DFT results

| crystal | symmetry | system | method | remark | result | experimental value |
|---|---|---|---|---|---|---|
| Mg$_{3}$CdPt$_{4}$In$_{4}$ | P$\bar{4}$3m | - | r2SCAN | - | density ρ 9.291 g/cm³; mean NN distance 2.735 Å; cell parameter a 6.339 Å; mean bond length at the Mg site for 4-fold coordination 2.735 Å; mean bond length at the Cd site for 4-fold coordination 2.773 Å | - |
| YLuSbTe | C2/m | - | PET-OMAD-S (machine-learned potential) | doubtful: the reference from which the result counts may be unsound | alloy formation enthalpy from the R$\bar{3}$m parent compounds Y$_{2}$SbTe and Lu$_{2}$SbTe 16.01 meV per atom | - |
| Pb3Nb2O8 | R-3m | on the lattice of Ba3Nb2O8 | PBEsol | - | lowest zone-center optical phonon frequency (negative if imaginary) -57.99 cm^-1 | - |
| B$_{2}$PAs | P$\bar{4}$m2 | -3.6% axial strain along [100] at fixed cross-section | r2SCAN | - | calculated direct band gap 1.050 eV | - |
| Al2TeSe4 | I4/m | -3% uniaxial strain along [110] | G0W0+BSE | doubtful: the k-mesh, or the interpolation on it, may be too coarse | binding energy E$_{b}$ of the lowest-energy direct exciton 0.366 eV | - |
| KTaO$_{3}$ | Pm$\bar{3}$m | under +2.4% shear between [001] and [110] | HSE06 | without LO-TO splitting | highest phonon wavenumber at q = 0 (without LO–TO splitting) 540 cm^-1 | unstrained KTaO3 (Pm-3m): highest zone-centre phonon 546 cm⁻¹ (single crystal, 300 K, hyper-Raman scattering) |
| CoNiAl2 | P4/mmm | - | r2SCAN | - | cell volume per atom 11.7 Å^3/atom | - |
| PbClI | Pnma | - | r²SCAN+rVV10 | - | lowest zone-center optical phonon frequency (negative if imaginary) 12.55 cm^-1 | - |
| AlSiCN | P3m1 | - | HSE06+BSE | - | refractive index at λ = 589 nm from the Bethe–Salpeter equation 2.501 | - |
| ZrHf$_{2}$NbN$_{4}$ | P4/mmm | - | SevenNet-0 (machine-learned potential) | - | bulk modulus 287 GPa | - |
| TaPt$_{6}$Sn | P4/mmm | - | MACE-MPA-0 (machine-learned potential) | - | polycrystalline shear modulus in the Voigt-Reuss-Hill approximation 57.62 GPa; isotropic Young's modulus in the Voigt–Reuss–Hill (VRH) scheme 158.5 GPa; elastic stiffness constant C$_{11}$ 300.2 GPa; elastic stiffness constant C$_{12}$ 178.7 GPa; elastic stiffness constant C$_{13}$ 170.6 GPa; elastic stiffness constant C$_{33}$ 275.6 GPa | - |
| FrK$_{2}$F$_{3}$ | P$\bar{3}$m1 | - | SG4 | - | polycrystalline shear modulus in the Voigt-Reuss-Hill approximation 14.06 GPa; isotropic Young's modulus in the Voigt–Reuss–Hill (VRH) scheme 35.77 GPa; elastic stiffness constant C$_{11}$ 44.17 GPa; elastic stiffness constant C$_{12}$ 16.44 GPa; elastic stiffness constant C$_{13}$ 18.30 GPa | - |
| LiTaOsPb | F$\bar{4}$3m | - | PET-OMat-S (machine-learned potential) | - | lowest zone-center optical phonon frequency (negative if imaginary) 130.9 cm^-1; κ$_{l}$,avg (300 K) 6.726 W m⁻¹ K⁻¹; isotopically pure lattice thermal conductivity κ$_{pure}$ at 300 K, averaged over x, y and z 6.764 W m⁻¹ K⁻¹ | - |
| BaCa$_{4}$Cd | P4/mmm | - | SOGGA | - | cell volume per atom 38.6 Å^3/atom | - |
| CaZn2P2 | P-3m1 | +4.5% uniaxial strain along [11-20] | r2SCAN | - | mean transverse normal strain -0.876 % | - |
| BiSbO$_{4}$ | I4$_{1}$/a | - | HISS | - | calculated band gap 4.65 eV | - |
| BaSrTe$_{2}$ | R$\bar{3}$m | - | optB86b-vdW | - | calculated band gap 1.58 eV | - |
| CuAl$_{2}$Se$_{4}$ | I$\bar{4}$2m | - | r2SCAN | - | density ρ 4.404 g/cm³; mean NN distance 2.400 Å; cell parameter a 5.292 Å; unit-cell edge length c 11.67 Å; mean distance between the copper site and the 4 closest atoms 2.418 Å | - |
| CaSr3S4 | P4/mmm | - | r2SCAN | - | lowest zone-center optical phonon frequency (negative if imaginary) 65.25 cm^-1; ε$_{∞}$ (isotropic average) 4.346; zero-frequency electronic refractive index (directional average) 2.085; n$_{e}$ − n$_{o}$ 0.001 | - |
| Nb$_{2}$Cr$_{3}$Mo | R$\bar{3}$m | - | LDA | - | cell volume per atom 14.1 Å^3/atom | - |
| CdI2-type GeI$_{2}$ | P$\bar{3}$m1 | (0001)-plane biaxial strain: +1.5%, cell clamped out of plane | LDA | - | strain energy per atom 2.484 meV per atom; direction-averaged in-plane stress σ$_{ip}$ (positive for tension) 0.847 GPa | - |
| TiTeHI | R3m | - | rVV10 | - | cell volume per atom 21.5 Å^3/atom | - |
| La$_{2}$RhAu | R3m | - | LDA+SOC | - | cell volume per atom 25.9 Å^3/atom | - |
| Zn$_{3}$PdAg | C2/c | - | PET-OMat-S (machine-learned potential) | without LO-TO splitting | highest phonon wavenumber at q = 0 (without LO–TO splitting) 197 cm^-1 | - |